Simulation summary

Compound; Space group; Case; lab value; Method; Remark; Result
ordered Ba0.5Sr0.5RuO3; #225; -; -; SevenNet-0 (machine-learned potential); -; "longitudinal speed of sound in a polycrystal 5.653 km/s; transverse speed of sound in a polycrystal 2.818 km/s; elastic Debye temperature 400.0 K"
Ag2Cu3AuSn2; #6; +0.5% biaxial strain in the (001) plane; -; revPBE; -; density of states within about 0.2 eV of the Fermi level 0.267 states/eV per atom
CdGeN2; P3m1; +3% biaxial strain in the (0001) plane; -; GGA-PBE; -; computed band gap 0.0 eV
Ga4TeSeS2; P3m1; -; -; rVV10; -; "elastic constant C33 37.78 GPa; elastic constant C44 9.85 GPa; Poisson's ratio (Hill average) 0.261"
TiTaO4; #31; on the lattice of TiVO4; -; SCAN; doubtful; "density of states within about 0.4 eV of the Fermi level 0.345 states/eV per atom; spin polarisation near the Fermi level 39.58 %"
YInGa2N4; #82; -; -; r²SCAN; -; "lattice constant a 4.895 Å; lattice constant c 9.289 Å; density 5.958 g/cm³; mean distance to the nearest neighbour 2.028 Å"
GaAl2As3; #156; -; -; PET-OMat-S+D3(BJ) (machine-learned potential); -; volume 23 Å³/atom
CLYC; #225; at 4 GPa; Cs2LiYCl6 (Fm-3m) at ambient pressure: band gap 7.5 eV (estimate from optical spectroscopy); PBE0; -; computed band gap 7.0 eV
Cu3Zn2S5; #139; -; -; DFT-LDA; -; formation energy -0.4 eV/atom
ordered CuIn0.5Ga0.5O2; #164; +2.25% shear strain between [1-100] and [0001]; -; SevenNet-l3i5 (machine-learned potential); -; "energy relative to the unstrained cell 0.538 meV/atom; shear stress 0.599 GPa"
MnFePtNi9; #99; +2% biaxial strain in the (110) plane; -; GGA-PBE; -; magnetic moment 1.0 μB/atom
Y4Pd4AlBi; #83; +1.5% uniaxial strain along [100]; -; GGA-PBE; -; "density of states within about 0.2 eV of the Fermi level 0.581 states/eV per atom; uniaxial stress, positive in tension 1.119 GPa"
HfTaN2; P-6m2; -; -; GGA-PBE; -; "density of states within about 0.2 eV of the Fermi level 0.335 states/eV per atom; mean Fermi velocity 4.822 10⁵ m/s"
YScAl2N4; #166; -; -; GGA-PBEsol; -; "lattice constant a 3.103 Å; lattice constant c 60.53 Å; density 4.813 g/cm³; mean distance to the nearest neighbour 2.164 Å"
Ge3N4; P31c; +1% biaxial strain in the (10-10) plane; -; PET-OMAD-S (machine-learned potential); -; volume 13 Å³/atom
ScPd5; #216; -; -; optB88-vdW; doubtful: it includes the strain energy of another functional's geometry; formation energy -0.4 eV/atom